## triclinic NiV2F12 (P-1), sheet, 2 layers
HISS results
calculated electronic band gap: 4.04 eV

## trigonal discandium carbide (Sc2C) (P-3m1), (11-20) facet, 9.9 Å film
HSE06 results
calculated electronic band gap: 0.00 eV

## orthorhombic Cd4SeS3 (Amm2)
BLYP results
calculated electronic band gap: 0.76 eV

## TiAlN (I-4m2), (100) surface, 8.3 Å film
HSE06 results
calculated electronic band gap: 0.00 eV

## tetragonal Zr4TiN5 (110) (I4/m), 15.1 Å film
PBEsol results
calculated electronic band gap: 0.00 eV

## cubic V6IrAu (Pm-3)
HSE06 results
calculated electronic band gap: 0.00 eV

## trigonal Ba2SH2 (P-3m1)
WC results
calculated electronic band gap: 2.24 eV

## tetragonal Sc2Zr2Ag (110) (I4/mmm), 6.7 Å film
HSE06 results
calculated electronic band gap: 0.00 eV

## rhombohedral Ag3Cu (R-3m)
HSE06 results
calculated electronic band gap: 0.00 eV

## monoclinic FePt5 (C2/m)
PBEsol+DMFT results
calculated electronic band gap: 0.00 eV

## monoclinic bismuth vanadate (BiVO4) (C2), (100) facet, 12.6 Å film
PBEsol results
calculated electronic band gap: 2.79 eV

## YPdAs, (100) film, about 14 Å thick (on the ordered crystal's own axes)
HSEsol results
calculated electronic band gap: 0.00 eV

## UB2 (P6/mmm)
HSE06 results
calculated electronic band gap: 0.00 eV
experimental value: band gap = 0 eV (a metal, no gap)

## monoclinic KGeF2Cl (010) (P2_1/m), 8.8 Å film
HSE06 results
calculated electronic band gap: 4.78 eV

## W2ReS3Se3 (Cm), sheet, 1 layer
r2SCAN+D3(BJ)-ATM results
calculated electronic band gap: 0.00 eV

## rhombohedral Cu2Ni3Ge2 (R-3m)
PBEsol results
calculated electronic band gap: 0.00 eV